crystal, space group, case, theory, remark, result, experiment
GaGeO3, C2/c, -, HSE06, -, calculated minimum vertical gap between the valence and conduction bands 3.25 eV; calculated fundamental gap including spin–orbit effects 3.25 eV, -
Fe₂Be, I4/mcm, (310) surface plane, r²SCAN, -, surface energy per unit area 2.59 J/m², -
SrCu₂O₃, Cmmm, -, r2SCAN+U, -, atomic volume 13.2 Å^3/atom, -
ε-indium(III) sulfide, -, -, r²SCAN, -, atomic volume 22.3 Å^3/atom, volume 21.83 Å³/atom (diffraction)
LiNbO3-type magnesium titanate, -, -, r²SCAN, -, shear modulus 90 GPa; Young modulus 230 GPa, -
Ruddlesden–Popper Ba₃Zr₂O₇, -, -, a fit to the RPA's screening (on r2SCAN's bands), -, inverse screening radius 1.38 Å⁻¹, -
ScIn₃S₆, I4₁/amd, -, DD-RSH-CAM with spin-orbit coupling, -, calculated difference between the lowest direct and fundamental band gaps (E_dir − E_g) in DD-RSH-CAM 0.07 eV, -
K2LiInAs2, Cmce, -, r²SCAN, -, "frequency of the highest optical mode at q = 0 neglecting LO–TO splitting 318 cm⁻¹; Raman efficiency of the most intense line between 700 and 1400 cm⁻¹ 0.0 10⁻⁹ per cm and steradian; total Raman dS/dΩ (non-LO modes, 700–1400 cm⁻¹) 0.0 10⁻⁹ per cm and steradian", -
chalcopyrite BeSiAs2, I-42d, -, Boltzmann equation in r2SCAN, -, anisotropy factor κ_lat(max)/κ_lat(min) at T = 300 K from the BTE with the r2SCAN meta-GGA 1.01; r2SCAN BTE phonon thermal conductivity κ_ph in the direction of poorest heat conduction at 300 K 123.64 W/m·K; mean fractional phonon linewidth ⟨Γ/ω⟩ at T = 300 K from r²SCAN 0.2 %; orientation-averaged phonon thermal conductivity at 300 K from r²SCAN Boltzmann transport calculations 124.00 W/m·K, -
GdHfB₄, P6/mmm, -, r²SCAN, -, atomic volume 11.1 Å^3/atom, -
Sc₄TiN₅, C2/m, spin-orbit: if heavy, r²SCAN, -, "electrical resistivity of a square nanowire 8 nm wide at 300 K (r2SCAN, with any SOC correction) 38.8 micro-ohm cm", -
YHf₃Ir₂, Fmm2, -, r²SCAN, -, bulk resistivity at room temperature 87.9 micro-ohm cm, -
Ti₆C₂O, C2/m, -, r²SCAN, -, shear modulus 111 GPa; Young modulus 274 GPa, -
CsZnCl₃, C2/m, -, r2SCAN+rVV10, -, heat of formation -1.85 eV atom⁻¹, -
BeHgGe₂As₄, I4̄, -, r2SCANh, -, magnetization M 0.00 μ_B/atom, -
Ti₃B₃N, Cmcm, -, r²SCAN, -, crystal density 4.79 g cm⁻³; signed distance to the hull of all other phases (positive above) 20 meV/atom; cohesive energy (E_coh) 6.63 eV atom⁻¹; DOS(E_F) 0.28 per eV per atom, -
Ti3Ga2N, P4132, -, r²SCAN, -, compression modulus 170 GPa, -
Sr₂LaN₂, R3̄m, -, r²SCAN, -, heat of formation -1.01 eV atom⁻¹, -
BaIn2Te4, Cccm, -, phonons at Γ and the response to a field (r2SCAN+rVV10), -, zero-frequency dielectric constant ε(0) given to AMSET 11.3; effective polar-mode energy E_po 17 meV, -
K₄BeP₂, R3̄m, -, BSE on r2SCAN, -, Be K-edge XLD 14.69 Mb; energy of the first Be K-edge peak below the conduction band minimum (BSE) 1.2 eV, -
neodymium orthoborate, Pnma, -, r2SCAN+rVV10, 4f moments left out, magnetization M 0.00 μ_B/atom, -
n = 2 Ruddlesden–Popper Sr₃Ti₂O₇, -, -, HSE06, -, wavenumber of the most intense infrared band (HSE06) 85 cm⁻¹; integrated molar absorption coefficient of the strongest IR line at the HSE06 level 7786 km/mol per formula unit; volume-normalized sum of all IR mode intensities calculated with HSE06 123.15 km/mol per Å³; relative contribution of the most intense peak to the total infrared intensity at the HSE06 level 41 %; ω_max(Γ) in HSE06 without LO-TO splitting 699 cm⁻¹, -
AlGeO₃, P3̄1m, -, r2SCANh, -, calculated minimum vertical gap between the valence and conduction bands 5.04 eV; calculated fundamental gap including spin–orbit effects 5.05 eV; crystal density 4.24 g cm⁻³; signed distance to the hull of all other phases (positive above) 22 meV/atom, -
B2 ScAg, Pm-3m, -, r²SCAN, -, bulk resistivity at room temperature 20.4 micro-ohm cm, -
Ti₂ZnN, Cmcm, (150) surface plane, r²SCAN, -, WF 3.72 eV, -
Ba₅Ga₆O₁₄, P2₁/c, -, r²SCAN, -, compression modulus 90 GPa, -
VFe2B4, Immm, -, r²SCAN, -, photon-energy span of the hyperbolic band 0.00 eV; C* (CIE L*C*h) 3; lightness L* 77; redness (a*) 0.00; b* 3; smallest principal plasma frequency ħω_p 2.07 eV, -
Cr₂TiS₄, C2/m, -, "r2SCAN, with independent particles", -, imaginary part of the film's refractive index at 365 nm 1.29; n_film(365 nm) 2.97, -
LiCaTa2O6F, Imma, -, r²SCAN, -, magnetization M 0.00 μ_B/atom, -
YAl, Pm3̄m, (110) surface plane, r²SCAN, -, surface energy per unit area 1.14 J/m², -
stannite Cu₂ZnSiTe₄, I4̄2m, -, HSE06, -, heat of formation -0.31 eV atom⁻¹, -
BaOs₄Sb₁₂, Im3̄, start: PBEsol, G0W0@PBEsol, -, "PBEsol+G0W0 quasiparticle lifetime of electrons 2 eV above the Fermi level 12.9 fs; electron λ_inel (2 eV, G₀W₀ on PBEsol) 3.2 nm; PBEsol+G0W0 quasiparticle lifetime of holes 2 eV below the Fermi level 4.0 fs; PBEsol+G₀W₀ inelastic mean free path (IMFP) of 2 eV holes 1.2 nm; electron λ_inel (5 eV, G₀W₀ on PBEsol) 1.5 nm", -